Simulation summary

BiCdO₂Br (space group I4mm) was studied in HSE06 hybrid DFT, where its calculated Eg equals 2.64 eV. Experimentally, BiCdO2Br (alloy, I4/mmm) has a band gap of 2.76 eV (nanostructure, diffuse reflectance).

Within r2SCAN meta-GGA, WMn₂Ni₉ (space group P4/mmm) is found to have an E_form of -0.14 eV/atom.

V₁₆AsSe₁₅ (space group Cm) was studied in r2SCAN meta-GGA, where its calculated Eg equals 0.00 eV.

Within r2SCAN meta-GGA, CsCu₃S₂ (space group P3̄m1) is found to have a net spin moment of 0.00 Bohr magnetons per atom.

Within r2SCAN meta-GGA, Nb₂MoSi (space group P4₂/nbc) (spin polarization neglected) is found to have a cell volume per atom of 16.2 Å³ per atom.

CuTa2S4 (space group P3m1) was studied in r²SCAN+D4, where its E_form equals -1.07 eV/atom.

The (011̄2) face of Sm₂(CN₂)₃ (space group R3̄c) was studied in r2SCAN meta-GGA (remark: 4f levels left out), where its VBM depth below vacuum equals 6.02 eV.

Within r²SCANh, VAl₃₅As₁₈P₁₈ (space group Pm) is found to have an E_form of -0.69 eV/atom.

Ti₂AlGe₃ (space group Amm2) was studied in r2SCAN meta-GGA, where its average vacancy-set energy equals 1.47 eV.

Within r²SCAN+rVV10, SrScPt (space group P4/nmm) is found to have a cell volume per atom of 26.6 Å³ per atom.

Within r²SCAN+rVV10, the (010) surface of CuGeAsTe (space group Pca21) is found to have a VBM depth below vacuum of 4.47 eV.

Within r²SCAN+rVV10, Pd(BF₄)F (space group P4/n) is found to have a crystal density of 4.15 g/cm^3, a decomposition energy ΔEd (compound minus competing phases) of -4 meV atom⁻¹ and a crystal binding energy relative to isolated atoms of 4.51 eV/atom.

LaSnO (space group P4/nmm) was studied in r2SCAN meta-GGA, where its shear modulus equals 33 GPa and its E-modulus equals 87 GPa.

La₂MgMoO₆ (space group P1̄) was studied in HSE06 hybrid DFT, where its calculated smallest valence-to-conduction band separation at the same k-point equals 1.83 eV and its calculated Eg (with SOC) equals 1.79 eV.

La₈InAl₇O₂₄ (space group Pm3̄m) was studied in r²SCANh, where its crystal density equals 6.68 g/cm^3 and its decomposition energy ΔEd (compound minus competing phases) equals 47 meV atom⁻¹.

CoTiO₃ (cobalt titanate) (space group R32) was studied in r2SCAN meta-GGA, where its mean specific surface energy of the Wulff polyhedron equals 1.167 J m⁻², its flatness of the minimum-surface-energy crystal shape equals 1.06, its degree of elongation of the equilibrium particle shape equals 1 and its nanoparticle formation energy (size 5 nm) equals -2.328 eV/atom.

Within r²SCAN+rVV10, Ho3GaS6 (space group Cmc21) is found to have a crystal density of 5.67 g/cm^3 and a decomposition energy ΔEd (compound minus competing phases) of -5 meV atom⁻¹.

The (101̄4) face of Zr₂NiAs₂ (space group P6₃/mmc) (spin polarization neglected) was studied in r²SCAN+rVV10, where its E_surf equals 1.63 J m⁻².

KTl₂BS₃ (space group P2₁/m) was studied in r²SCAN+rVV10, where its energy cost of the most favourable interchange of two atoms of different species equals 0.06 eV.

MnSc₇W₁₂O₄₈ (space group P1) was studied in r2SCAN meta-GGA, where its cell volume per atom equals 18.1 Å³ per atom.

Mn₆GaSnC₂ (space group P4/mmm) was studied in r2SCAN meta-GGA, where its calculated Eg equals 0.00 eV.

Within r2SCAN meta-GGA, SrCa₃O₄ (space group Pm3̄m) is found to have a cell volume per atom of 14.7 Å³ per atom.

Nb₃B₂ (space group P4/mbm) was studied in DFT (PBEsol), where its shear modulus equals 180 GPa and its E-modulus equals 436 GPa.

Er₂RhAl₄Ge₂ (space group I4/mmm) was studied in r2SCAN meta-GGA, where its crystal density equals 6.81 g/cm^3, its decomposition energy ΔEd (compound minus competing phases) equals -40 meV atom⁻¹ and its density of states at the Fermi level equals 0.22 per eV per atom.